First-principles data

We ran Boltzmann equation in r2SCAN on SrCaO2 [P4/mmm] and found that its relative coherence contribution to the lattice thermal conductivity at room temperature (r2SCAN) is 4.00 %, its ratio of largest to smallest principal lattice thermal conductivity at room temperature from the phonon Boltzmann equation at the r²SCAN level is 1.12, its r2SCAN BTE phonon thermal conductivity κ_ph in the direction of poorest heat conduction at room temperature is 6.26 W m-1 K-1, its r2SCAN average phonon linewidth-to-frequency ratio at room temperature is 6.6 % and its average lattice thermal conductivity at room temperature from the Boltzmann transport equation with r2SCAN is 6.77 W m-1 K-1. We ran DFT (r2SCAN) on NaMg7V2O9F [P4/mmm] and found that its largest site-resolved magnetic moment is 2.12 μ_B, its saturation magnetization is 0.00 T and its E(lowest non-FM order) − E(FM) is -256 meV per magnetic atom. We ran Boltzmann equation in r2SCAN+rVV10 on CsDySiS4 [P212121] (temperature: 300) and found that its average lattice thermal conductivity at room temperature from the Boltzmann transport equation with r2SCAN is 1.01 W m-1 K-1, its r2SCAN BTE phonon thermal conductivity κ_ph in the direction of poorest heat conduction at room temperature is 0.52 W m-1 K-1, its ratio of largest to smallest principal lattice thermal conductivity at room temperature from the phonon Boltzmann equation at the r²SCAN level is 2.96, its mean relative phonon linewidth at room temperature (dispersion-corrected r2SCAN) is 2.2 % and its relative coherence contribution to the lattice thermal conductivity at room temperature (dispersion-corrected r2SCAN) is 10 %. When LaAlN2 [Pna21] is calculated with DFT (r2SCAN) (remark: without LO-TO splitting), the highest optical phonon frequency at Γ is 775 cm-1. When Pd6Te5Se [P-62m] is calculated with DFT (r2SCAN), the net magnetization is 0.00 Bohr magnetons per atom. When CsIn(TeO3)BrCl [P21/c] is calculated with DFT (r2SCAN), the shear modulus μ is 9 GPa and the elastic modulus (E) is 23 GPa. When ZnBe3Te4 [I212121] is calculated with DFT (r2SCAN), the computed band gap is 2.31 eV. We ran Boltzmann equation in r2SCAN on Cs4BiSb3 [P21] (temperature: 300) and found that its mean phonon thermal conductivity at room temperature calculated with the r2SCAN functional is 0.23 W m-1 K-1, its r2SCAN BTE phonon thermal conductivity κ_ph in the direction of poorest heat conduction at room temperature is 0.18 W m-1 K-1, its ratio of largest to smallest principal lattice thermal conductivity at room temperature from the phonon Boltzmann equation at the r²SCAN level is 1.82, its mean relative phonon linewidth at room temperature (BTE, r2SCAN) is 4.70 % and its Wigner coherence term as a fraction of the total lattice thermal conductivity at room temperature (r2SCAN, Boltzmann transport) is 28.85 %. When In2SbTe [P4/mmm] is calculated with r2SCAN+rVV10, the mean atomic volume is 28.5 A^3/atom. We ran Boltzmann equation in PET-MAD, on a structure that the potential relaxed and DFT didn't on Cs2ZnSnTe4 [C2/c] (temperature: 300) and found that its average lattice thermal conductivity at room temperature from the Boltzmann transport equation with a machine-learned potential is 0.26 W m-1 K-1, its κ_L along the highest-κ_L direction (BTE, MLIP, 300 K) is 0.30 W m-1 K-1, its lowest principal lattice thermal conductivity (LTC) at room temperature from a phonon BTE calculation with a machine learning potential (MLP) is 0.18 W m-1 K-1, its κ_L anisotropy (max/min) at room temperature from the phonon BTE with an ML potential is 1.73, its Tr(κ_L)/3 of the isotope-pure crystal at room temperature from the phonon Boltzmann equation with an ML interatomic potential is 0.26 W m-1 K-1 and its average phonon linewidth as a percentage of frequency at room temperature from a BTE calculation with a machine learning potential (MLP) is 5.70 %. When Li2CrVO4 [P2/m] is calculated with r2SCAN+U, the bulk modulus K is 134 GPa. When Sr2CdO3 [P-3m1] is calculated with DFT (r2SCAN), the ρ_calc is 5.96 g/cm^3, the energy relative to competing phases is 21 meV per atom and the atomization energy per atom is 4.57 eV per atom. When the (215) surface plane of Li3Mg2Si5 [P4/mmm] is calculated with DFT (r2SCAN), the surface energy γ is 0.43 J m-2. We ran DFT (r2SCAN) on demicheleite-(I) (BiSI) [Pnma] and found that its mean atomic volume is 32.8 A^3/atom. In experiments on it, the volume is 29.62 Å³/atom (diffraction). When the (210) surface plane of PtAsP [P213] is calculated with DFT (r2SCAN), the surface energy γ is 1.68 J m-2. When Mg2CdCl6 [P-31m] (temperature: 300, mass of: Cd, mass: 24.3) is calculated with Boltzmann equation in r2SCAN+rVV10, with Cd's mass set to 24.3, the coherence fraction κ_C/(κ_P + κ_C) at room temperature from r2SCAN BTE calculations with one element's mass modified is 6.81 %, the r2SCAN BTE 4ph share of heat-carrying phonon scattering at room temperature with mass substitution on one element is 9.1 %, the Λ_50 at room temperature (phonon BTE, r2SCAN, mass of one element changed) is 17.4 nm, the r2SCAN phonon thermal conductivity in the a direction at room temperature from Boltzmann transport theory with one element's mass artificially altered is 6.38 W m-1 K-1, the phonon thermal conductivity along the b axis at room temperature from r²SCAN Boltzmann transport calculations with the mass of one atomic species modified is 6.38 W m-1 K-1 and the c-axis lattice thermal conductivity at room temperature from the Boltzmann transport equation in r2SCAN with the atomic mass of one element altered is 1.21 W m-1 K-1. We ran r2SCAN+rVV10 on Mo2AsTe4 [R-3m] and found that its bulk modulus K is 37 GPa. When the (100) surface plane of IrPS [P213] is calculated with r2SCAN+rVV10, the VBM depth below vacuum is 5.28 eV. We ran DFT (r2SCAN) on ThPt15In2Sn2 [P2/m] and found that its net magnetization is 0.00 Bohr magnetons per atom. We ran DFT (r2SCAN) on Hf4Ru3CuSb4 [P-43m] and found that its ρ_calc is 10.66 g/cm^3, its energy relative to competing phases is -35 meV per atom, its atomization energy per atom is 5.52 eV per atom and its density of states at the Fermi energy is 0.57 per eV per atom. We ran DFT (PBEsol) on Na2PdS2 [Cmc21] and found that its ρ_calc is 3.64 g/cm^3 and its energy relative to competing phases is -26 meV per atom. We ran HSE06+D3 on Mg4SnGeS6 [P-3m1] and found that its computed minimum direct energy gap is 2.03 eV, its ρ_calc is 3.63 g/cm^3 and its energy relative to competing phases is 94 meV per atom. When Tl2In10Sn3Te19 [C2] is calculated with Boltzmann equation in r2SCAN+rVV10, the relative coherence contribution to the lattice thermal conductivity at room temperature (dispersion-corrected r2SCAN) is 40 %, the ratio of largest to smallest principal lattice thermal conductivity at room temperature from the phonon Boltzmann equation at the r²SCAN level is 1.45, the r2SCAN BTE phonon thermal conductivity κ_ph in the direction of poorest heat conduction at room temperature is 0.22 W m-1 K-1, the mean relative phonon linewidth at room temperature (dispersion-corrected r2SCAN) is 2.8 % and the average lattice thermal conductivity at room temperature from the Boltzmann transport equation with r2SCAN is 0.25 W m-1 K-1. We ran DFT (r2SCAN) on the (0001) surface plane of In2TeO6 [P312] (remark: may be polar) and found that its surface energy γ is 2.03 J m-2.